Compound; Space group; System; Functional; Remark; Result; experimental value
MoW3S2Se6; -; sheet; DFT (PBEsol); -; theoretical direct band gap 1.598 eV; -
β-yttrium pyrosilicate; -; -0.75% biaxial strain in the (100) plane; DFT (PBEsol); -; average volume per atom 12.8 A^3/atom; unstrained Y2Si2O7 (C2/m): volume = 12.92 Å³/atom (280 K, diffraction)
CaBGeO; No. 129; -; DFT (PBEsol); doubtful; DOS near EF (about ±0.2 eV) 0.179 states/eV per atom; -
Al3AsSb2; No. 156; +4.5% shear strain between [0001] and [1-100]; DFT (PBEsol); -; lowest optical phonon frequency at Γ (imaginary shown as negative) 43.19 cm-1; -
1T-titanium diselenide; No. 164; at 4.5 GPa; GFN1-xTB (tight binding); doubtful: it relaxed to a cell whose proportions differ from the given one's by over 8%; theoretical E_gap 0.00 eV; TiSe2 (1T, normal (undistorted) phase, P-3m1) at ambient pressure: band gap = 0.08 eV (single crystal, ARPES)
CuNiLi2O4; No. 119; -; DFT (PBE); -; DOS near EF (about ±0.2 eV) 0.324 states/eV per atom; -
platinum silicide; No. 194; -; PET-OMat-S (machine-learned potential); -; average volume per atom 16.1 A^3/atom; PtSi (Pnma): volume = 14.95 Å³/atom (diffraction)
cubic SrTiO3; Pm-3m; -; DFT-LDA; -; lowest optical phonon frequency at Γ (imaginary shown as negative) 66.19 cm-1; -
CoMnSe; No. 216; -; SevenNet-l3i5 (machine-learned potential); -; average volume per atom 14.9 A^3/atom; -
ordered Hf0.5Zr0.5NbSi2; No. 47; at 9 GPa; DFT (PBEsol); -; theoretical E_gap 0.00 eV; -
Ca2Sb; No. 139; -; DFT (PBEsol); -; average volume per atom 30.5 A^3/atom; Ca2Sb (I4mm): volume = 30.04 Å³/atom (diffraction)
Cu2SnF6; P-31m; -; PBE+D3; -; magnetic moment per atom 0.03 μ_B/atom; -
monoclinic hafnia; -; -; DFT (PBE); -; ΔEf -3.62 eV atom⁻¹; formation enthalpy = -1144.7 kJ/mol (monoclinic, 298 K)
Sc2GeSiO7; No. 8; -; WC; doubtful: it includes the strain energy of another functional's geometry; ΔEf -2.91 eV atom⁻¹; -
GeSiCSn; No. 156; -; MS2; -; DOS near EF (about ±0.2 eV) 0.042 states/eV per atom; -
RuCuAl; F-43m; -3% biaxial strain in the (111) plane; vdW-DF2; -; lowest optical phonon frequency at Γ (imaginary shown as negative) 178.1 cm-1; -
SnCdLi; No. 194; -; PET-OMAD-S (machine-learned potential); -; ΔEf -0.22 eV atom⁻¹; -
MgZnO2; P3m1; -; vdW-DF-cx; -; average volume per atom 12.0 A^3/atom; -
RhAl4; I4/m; on the lattice of CoAl4; revPBE; -; theoretical E_gap 0.00 eV; -
ordered Si1.5Ge0.5C; No. 44; -; DFT (PBEsol); -; "lattice constant a 3.204 angstrom; unit-cell edge length b 10.13 angstrom; c-axis lattice parameter 4.817 angstrom; crystallographic density Dx 3.841 g/cm^3; mean nearest-neighbour (NN) spacing 1.984 angstrom; minimum first-shell distance around C 1.911 angstrom"; -
Mo3NbS4Se4; No. 156; -; DFT (PBE); -; DOS near EF (about ±0.4 eV) 0.208 states/eV per atom; -
nickel(II) oxide; -; 2D sheet; DFT-LDA; -; "DOS near EF (about ±0.2 eV) 1.118 states/eV per atom; spin polarization near the Fermi level -14.56 %; maximum site-projected spin moment 0.384 μB"; -
Mg2ZnO3; P-3m1; -1.5% uniaxial strain along [0001]; DFT (PBEsol); -; mean transverse strain ε_trans 0.330 %; -
W4S7Se; Pm; -0.8% biaxial strain in the (001) plane; DFT-LDA; -; theoretical E_gap 0.82 eV; -
WMoS2Se2; P3m1; at 1 GPa; PBE+D3(BJ); -; "lattice constant a 3.203 angstrom; c-axis lattice parameter 24.57 angstrom; crystallographic density Dx 7.636 g/cm^3; mean nearest-neighbour (NN) spacing 2.454 angstrom; minimum first-shell distance around W 2.408 angstrom; longest W–neighbour distance in the first coordination sphere 2.528 angstrom"; -
WMoS4; -; sheet; HSE06 hybrid DFT; -; theoretical E_gap 2.37 eV; -
HfTi2SrO6; No. 155; -; SevenNet-l3i5 (machine-learned potential); -; ΔEf -2.94 eV atom⁻¹; -
hexagonal boron nitride; -; -; optB88-vdW; -; theoretical E_gap 3.60 eV; band gap = 6.5 eV (hexagonal, approximate value)
L12 Pd3Pt; -; on the lattice of MnPd3; PET-OMat-S (machine-learned potential); -; bulk elastic modulus 195 GPa; -
Co6WTa; No. 225; -; MACE-MPA-0 (machine-learned potential); -; "G_VRH 128.1 GPa; modulus of elasticity (Hill average) 325.6 GPa; elastic stiffness coefficient c11 366.0 GPa; elastic stiffness coefficient c12 172.5 GPa; elastic stiffness coefficient c44 154.6 GPa; Poisson's ratio (Voigt–Reuss–Hill average) 0.271"; -
PtWTa2Si4; No. 6; +1.5% uniaxial strain along [010]; DFT (PBE); -; "lattice constant a 4.731 angstrom; unit-cell edge length b 4.244 angstrom; c-axis lattice parameter 6.128 angstrom; crystallographic density Dx 11.66 g/cm^3; mean nearest-neighbour (NN) spacing 2.502 angstrom; minimum first-shell distance around W 2.478 angstrom"; -
Al4CdO7; No. 15; -; r2SCAN meta-GGA; -; average electron effective mass 0.42 m0; -